Formula & Space group & Case & Functional & Remark & Result & observed \\
\hline
Co1 Fe1 Ni2 & R$\bar{3}$m & -1% isotropic strain within the (0001) plane & LDA (VWN) & - & magnetic moment 1.3 μB/atom & - \\
Ge1 Mn1 Pt1 & P4$_2$/mmc & - & MACE-MPA-0 (machine-learned potential) & - & enthalpy of formation -0.3 eV/atom & - \\
ordered Ga$_{0.8}$Al$_{0.2}$N & C2/m & - & MACE-MPA-0 (machine-learned potential) & - & frequency of the lowest Γ-point optical mode (negative values denote imaginary frequencies) 114.6 cm^-1 & - \\
O5 S1 Sn2 & C2/m & - & MACE-MPA-0 (machine-learned potential) & without LO-TO splitting & maximum zone-center phonon frequency (no LO-TO splitting) 1016 cm^-1 & - \\
In1 O3 Sc1 & R32 & -4.5% (0001) biaxial strain, out-of-plane dimension fixed & PBEsol0 & - & calculated E$_{gap}$ 5.7 eV & - \\
CoP4 & Immm & at 3 GPa & DFT-PBE & - & calculated E$_{gap}$ 0.0 eV & - \\
ZnSe & Fm-3m & - & PBEsol+D3(BJ) & - & cell volume per atom 18 A^3/atom & ZnSe (F-43m): volume = 22.55 Å³/atom (diffraction) \\
Hf3Mo2CrN6 & P3m1 & -1% uniaxial strain along [11-20] & DFT-PBEsol & not the ground state & magnetic moment 0.2 μB/atom & - \\